First-principles data

Sc5HfN5 (#12), at a pressure of 9 GPa by MACE-MPA-0 (machine-learned potential) -> volume 12.0 Å³ per atom
La2MoWN6 (R3), on the lattice of Lu2MoWN6 by r2SCAN -> hole mass (harmonic mean over directions) 1.339 m_e, median energy of the optical transitions 3.931 eV
Co2N (#58) by PBEsol -> volume 8.8 Å³ per atom [observed: volume 9.52 Å³/atom (diffraction)]
Ta4NbSe10 (Cm) by vdW-DF-cx (remark: doubtful: it includes the strain energy of another functional's geometry) -> formation energy -0.84 eV per atom
Mo3Ir4Co (#35) by PBEsol -> computed band gap 0.00 eV
CaFePdGe2 (#119) by PET-OMat-S (machine-learned potential) (remark: not the ground state) -> lowest optical phonon at the zone centre (negative if imaginary) 110.4 cm⁻¹
MnPt4CoNi3 (#44) by PBEsol -> net magnetic moment 0.89 μB per atom
TiTaNiAl5 (#3) by PET-OMat-S (machine-learned potential) -> formation energy -0.32 eV per atom
CaPbTe2 (#123) by MACE-MPA-0 (machine-learned potential) -> formation energy -1.05 eV per atom
Fr3YLu2S6 (#12), at a pressure of 2 GPa by HSE06 -> lattice constant a 6.930 Å, lattice constant b 12.00 Å, lattice constant c 8.381 Å, density 6.443 g/cm³, mean distance to the nearest neighbour 2.899 Å, shortest distance from Y to its first shell of neighbours 2.746 Å
SrCd5Bi4 (P-3m1) by SOGGA -> density of states within about 0.2 eV of the Fermi level 0.274 states/eV per atom
InPS (#12) by HSE06+D3(BJ) -> computed smallest direct gap 1.779 eV
Ti4Ta4TeSe3 (I4mm), on the lattice of Hf4Ta4TeSe3 by r2SCAN+rVV10+SOC -> density of states within about 0.4 eV of the Fermi level 0.678 states/eV per atom
beta-cristobalite SiO2 (#122) by rigid-ion Morse (force field) (remark: doubtful) -> bulk modulus 131 GPa [observed: SiO2 (amorphous, fused silica): bulk modulus 38 GPa]
InCuS2 (#166) by PBEsol -> formation energy -0.39 eV per atom [observed: InCuS2 (I-42d): formation enthalpy -221.7 kJ/mol]
LuPd3Au (#1) by PBEsol -> computed band gap 0.00 eV